Task: estimate the PBEsol result for Be₃CdZn₃S₇ in R3m, No. 160.
Answer: elastic Debye temperature 402.8 K

Q: What does LDA give for ZnNbF₆ in P312, No. 149 (+2.4% biaxial strain in the (0001) plane)?
A: The density of states within about 0.2 eV of the Fermi level is 1.434 states/eV per atom, the energy relative to the unstrained cell is 2.381 meV/atom and the mean in-plane stress, positive in tension is 1.540 GPa.

Task: estimate the PBEsol result for K₂TeBr₄I₂ in I4/m, No. 87 (+3% biaxial strain in the (001) plane).
Answer: lowest optical phonon at the zone centre (negative if imaginary) 11.92 cm⁻¹, mean electronic relative permittivity 4.504, long-wavelength refractive index (mean over directions) 2.122 and birefringence (extraordinary less ordinary index) 0.204

Task: estimate the HSE06 result for Mg₂ZnAl in P6₃/mmc, No. 194.
Answer: computed band gap 0.0 eV

Task: estimate the r2SCAN+D3(BJ) result for Sr₄OSe₃ in R-3m, No. 166 (remark: doubtful: differences from other cells or methods may come from unequal k-meshes, smearings or other settings).
Answer: mean electronic relative permittivity 4.637

Q: What does PBEsol+DMFT give for La6MnZnN2 in I4/mmm (+2.4% biaxial strain in the (110) plane, other dimensions held)?
A: The largest lasting moment of a d shell in the paramagnet is 3.766 μB and the largest instantaneous moment of a d shell is 3.853 μB.

Task: estimate the r²SCAN result for LaGa₂ in Fd-3m, No. 227.
Answer: energy of formation -0.6 eV/atom
When LaGa2 (P6/mmm) is measured, the formation enthalpy is -207 kJ/mol (298.15 K, liquid gallium solution calorimetry).

Task: estimate the GW (G0W0 from r2SCAN) result for HfPtS₂Se₂ in P3m1, No. 156.
Answer: computed band gap 1.2 eV

Task: estimate the PET-MAD-S 1.6 (machine-learned potential) result for Sc₂InN₃ in Immm, No. 71 (+1.6% biaxial strain in the (010) plane).
Answer: volume 12 Å³/atom

Task: estimate the r²SCAN result for TiTa₂B₄ in Immm, No. 71.
Answer: electron-phonon coupling constant λ 0.214 and electrons' mean free path at 300 K 19.83 nm

Q: What does r2SCAN+D4 give for Mg₂AgInTe₄ in I-42m, No. 121?
A: The energy of formation is -0.7 eV/atom.

Task: estimate the PBEsol result for AlBSb₂ in Pmn2₁, No. 31.
Answer: lowest optical phonon at the zone centre (negative if imaginary) 26.56 cm⁻¹

Q: What does PBEsol give for Na₂NiO₂ in R-3m, No. 166?
A: The elastic constant C13 is 6.49 GPa, the elastic constant C33 is 53.14 GPa, the elastic constant C44 is 1.16 GPa, the largest spin moment on one atom is 1.002 μB and the Poisson's ratio (Hill average) is 0.396.

Q: What does PBEsol give for BeCdZn₂S₄ in Amm2, No. 38?
A: The static permittivity is 9.

Q: What does HSE06 give for HgZn₄SSe₄ in R3m, No. 160 (+1% biaxial strain in the (10-10) plane, other dimensions held) (remark: without LO-TO splitting)?
A: The top optical phonon is 307 cm-1.

Task: estimate the r²SCAN result for Zn5SSe3Te in R3m (remark: without LO-TO splitting).
Answer: top optical phonon 319 cm-1